Simulation summary

| Formula | Space group | System | Functional | Remark | Mean atomic volume [Å³/atom] | observed |
|---|---|---|---|---|---|---|
| Al2SeSCl2 | Pm, #6 | +2.4% uniaxial strain along [010] | rev-vdW-DF2 | - | 25 | - |
| C4H21NO6 | P2_1/m, #11 | at 1 GPa | r²SCAN+D3(BJ) | doubtful: two programs disagree under rVV10 | 7 | C4H21NO6 (P21/m) at ambient pressure: volume 8.44 Å³/atom (190 K, diffraction) |
| ThSF2 | Pmmn | - | SevenNet-l3i5 (machine-learned potential) | - | 16 | - |
| ordered ZnSiSb0.5P0.5As | C2, #5 | - | PET-OMAD-S (machine-learned potential) | - | 22 | - |
| Al2Co7 | P-3m1, #164 | - | DFT (PBEsol) | - | 11 | - |
| Bi2Ba5OSe | P4/mmm, #123 | - | DFT (PBEsol) | - | 37 | - |
| ZnGeF6 | P-31c, #163 | - | DFT (PBEsol) | - | 12 | - |
| Mg2Zn5O7 | Imm2 | Imm2 order with 48% unlike pairs | MACE-MPA-0 (machine-learned potential) | - | 12 | - |